Calculated properties

compound; space group; theory; result; experimental value
HgS; P63mc; rSCAN; atomic volume 26.2 Å³ per atom; HgS (F-43m): volume 25.05 Å³/atom (diffraction)
LaAg2; Imma, no. 74; SevenNet-l3i5 (machine-learned potential); formation enthalpy -0.31 eV/atom; -